PrNi2Si2 (I4/mmm, #139) by r2SCAN+rVV10 => cell volume per atom 15.4 A^3/atom; vs expt.: volume 15.72 Å³/atom (diffraction)